Calculated properties

Task: estimate the PET-OMAD-S (machine-learned potential) result for L12 Cu3Al (Pm-3m).
Answer: formation energy from the elements -0.19 eV atom⁻¹
Experimentally, Cu3Al (phase not stated) has a formation enthalpy of -16.8 kcal/mol, or -0.182 eV/atom (298 K).

Task: estimate the DFT (PBEsol) result for MgMoN2 (P63/mmc, #194) (+0.8% uniaxial strain along [11-20]).
Answer: elastic strain energy 0.857 meV per atom and uniaxial stress (+ tensile, − compressive) 3.971 GPa

Q: What does mBEEF give for hexagonal Gd2O2S (P-3m1, #164)?
A: The net spin moment is 2.80 μB per atom.

Q: What does hybrid DFT (HSE06) give for Ag2ZnCl4 (I-42m, #121)?
A: The frequency of the lowest Γ-point optical mode (negative values denote imaginary frequencies) is 32.48 1/cm.

Q: What does DFT (r2SCAN) give for Ir4PdPt3 (I4/mmm, #139) (remark: without LO-TO splitting)?
A: The highest phonon wavenumber at q = 0 (without LO–TO splitting) is 222 1/cm.

Q: What does DFT (r2SCAN) give for HfRu2Si (Fm-3m, #225)?
A: The volume per atom is 14.5 Å³/atom.

Q: What does hybrid DFT (HSE06) give for Fr2CsCuF6 (Fm-3m, #225) (on the lattice of Fr2CsAgF6)?
A: The theoretical band gap Eg is 4.07 eV.

Q: What does DFT (r2SCAN) give for BaAuZn2Sn (I4mm, #107)?
A: The frequency of the lowest Γ-point optical mode (negative values denote imaginary frequencies) is 48.85 1/cm.

Task: estimate the DD-RSH-CAM result for HgInAlTe4 (I-4, #82).
Answer: theoretical band gap Eg 1.65 eV

Q: What does DFT (LDA) give for Ba2HgIn (Fm-3m, #225)?
A: The volume per atom is 34.1 Å³/atom.

Q: What does hybrid DFT (HSE06) give for NbAs2 (C2/m, #12) (+1% biaxial strain in the (001) plane)?
A: The theoretical band gap Eg is 0.00 eV.
In experiments on unstrained NbAs2 (C2/m), the band gap is 0 eV (a metal, no gap).

Q: What does PBEsol+D3 give for CaMg5P4 (P-3m1, #164)?
A: The volume per atom is 20.0 Å³/atom.

Task: estimate the DFT (LDA) result for MgSiN2 (R-3m, #166) (on the lattice of MgCN2).
Answer: theoretical band gap Eg 0.00 eV
As measured, unstrained MgSiN2 (wurtzite-type superstructure, orthorhombic, Pna21) has a band gap of 5.6 eV (powder, X-ray absorption and emission spectroscopy).

Q: What does MACE-MPA-0 (machine-learned potential) give for BaMg5P4 (P-3m1, #164) (+1.5% uniaxial strain along [1-100])?
A: The elastic strain energy is 0.645 meV per atom and the uniaxial stress (+ tensile, − compressive) is 0.631 GPa.

Task: estimate the DFT (r2SCAN) result for SrGa2Si2 (P-3m1, #164).
Answer: volume per atom 22.4 Å³/atom

Task: estimate the DFT (LDA) result for Ba (Cmcm, #63).
Answer: D(E) averaged from about 0.2 eV below to about 0.2 eV above EF 1.410 states/eV per atom and average Fermi velocity 3.191 10⁵ m/s

Task: estimate the SCAN+rVV10 result for CoAl2 (Fm-3m).
Answer: D(E) averaged from about 0.2 eV below to about 0.2 eV above EF 0.584 states/eV per atom and average Fermi velocity 6.028 10⁵ m/s

Task: estimate the hybrid DFT (HSE06) result for CaYPt2 (P4/mmm, #123) (+1.5% uniaxial strain along [001]).
Answer: D(E) averaged from about 0.2 eV below to about 0.2 eV above EF 0.424 states/eV per atom, elastic strain energy 1.266 meV per atom and uniaxial stress (+ tensile, − compressive) 1.543 GPa

Task: estimate the hybrid DFT (HSE06) result for Cu2SnSSe2 (Cmc21, #36).
Answer: effective mass of electrons 0.09 mₑ

Task: estimate the PBEsol+D3(BJ) result for ZnIn2SnP4 (I-42m, #121).
Answer: effective mass of electrons 0.07 mₑ

Q: What does B3LYP give for ordered GaAs0.25P0.25Sb0.5 (I-4, #82) (+0.5% uniaxial strain along [100])?
A: The theoretical direct band gap is 0.945 eV, the elastic strain energy is 0.159 meV per atom and the uniaxial stress (+ tensile, − compressive) is 0.386 GPa.

Q: What does BEEF-vdW give for Au5Ag (Cmmm, #65) (-0.5% uniaxial strain along [010])?
A: The D(E) averaged from about 0.2 eV below to about 0.2 eV above EF is 0.298 states/eV per atom, the elastic strain energy is 0.083 meV per atom and the uniaxial stress (+ tensile, − compressive) is -0.138 GPa.

Task: estimate the PET-OMat-S (machine-learned potential) result for CdHgZn2Te4 (Amm2).
Answer: K0 38 GPa

Q: What does DFT (PBEsol) give for ScW2Al4 (I4/mmm, #139)?
A: The K0 is 154 GPa.

Q: What does DFT (r2SCAN) give for NaMnSb (P4/nmm, #129) (remark: not the ground state)?
A: The D(E) averaged from about 0.2 eV below to about 0.2 eV above EF is 0.134 states/eV per atom, the spin polarisation of the electronic states near the Fermi level is -37.57 % and the largest on-site spin moment is 4.613 μB.
As measured, it has an ordered moment of 4.08 μB (for Mn, at 24 K, by neutron diffraction).

Task: estimate the HISS result for MoP2 (C2/m, #12) (+3% biaxial strain in the (001) plane, other dimensions held).
Answer: D(E) averaged from about 0.2 eV below to about 0.2 eV above EF 0.147 states/eV per atom, elastic strain energy 36.74 meV per atom and mean biaxial stress (tension positive) 12.89 GPa

Q: What does DFT (r2SCAN) give for Mg2ZnC3N6 (C2/m, #12) (at 16 GPa) (remark: without LO-TO splitting)?
A: The highest phonon wavenumber at q = 0 (without LO–TO splitting) is 2212 1/cm.

Q: What does DFT (PBEsol) give for La2CdCuSi2 (P-6m2, #187)?
A: The bulk resistivity × MFP, c direction is 21.09 10⁻¹⁶ Ω m², the Poisson's ratio from the Hill-averaged bulk and shear moduli is 0.287, the polycrystalline longitudinal elastic wave velocity vl is 4.566 km/s, the vt (polycrystal) is 2.495 km/s and the Debye temperature from elastic constants is 293.7 K.

Task: estimate the DFT (PBEsol) result for BaIr2As2 (I4/mmm, #139).
Answer: D(E) averaged from about 0.2 eV below to about 0.2 eV above EF 0.550 states/eV per atom, G_Hill 45.54 GPa, polycrystalline Young's modulus (Hill) 118.0 GPa, C11 199.7 GPa, C12 86.92 GPa and C13 59.11 GPa

Task: estimate the DFT (PBEsol) result for RbAg2RhF6 (R-3, #148).
Answer: static dielectric constant κ 6.8

Q: What does HISS give for In2AlNP2 (I-4m2)?
A: The volume per atom is 19.8 Å³/atom.

Task: estimate the DFT (r2SCAN) result for TaP (I41md, #109) (-3.6% uniaxial strain along [001], other dimensions held).
Answer: elastic strain energy 20.60 meV per atom and uniaxial stress (+ tensile, − compressive) -12.03 GPa